HO (P41212): calculated and measured properties

Lattice constant c
- calculated, r2SCAN+D3(BJ): 11.08 Å
- measured: 7.855 Å (single crystal, 110 K, X-ray diffraction)

Lattice constant a
- calculated, r2SCAN+D3(BJ): 3.233 Å
- measured: 4.06 Å (tetragonal, below -0.9 C)
- measured: 4.004 Å (single crystal, 110 K, neutron diffraction)

Density
- calculated, r2SCAN+D3(BJ): 1.951 g/cm³
- calculated, HSE06: 1.6 g/cm³
- calculated, r2SCAN+rVV10: 1.94 g/cm³
- calculated, r2SCAN+D4: 1.9 g/cm³
- measured: 1.6434 g/cm³ (solid, 268.7 K)

Volume
- calculated, r2SCAN+D4: 7.44 Å³/atom
- calculated, r2SCAN+D3(BJ): 7.236 Å³/atom
- calculated, r2SCAN+rVV10: 7.27 Å³/atom
- calculated, rev-vdW-DF2: 7.506 Å³/atom
- calculated, SevenNet-l3i5+D3(BJ) (machine-learned potential): 7.68 Å³/atom
- calculated, LDA: 6.305 Å³/atom
- calculated, HSE06: 8.81 Å³/atom
- measured: 8.24 Å³/atom (diffraction)

Bulk modulus
- calculated, LDA: 46.58 GPa
- calculated, SevenNet-l3i5+D3(BJ) (machine-learned potential): 17.02 GPa
- calculated, r2SCAN+D3(BJ): 27.15 GPa
- calculated, rev-vdW-DF2: 23.38 GPa
- measured: 13.6 GPa (solid)

Cohesive energy
- calculated, r2SCAN+rVV10: 3.15 eV/atom
- measured: 2.9044 eV per atom (tetragonal, 0 K)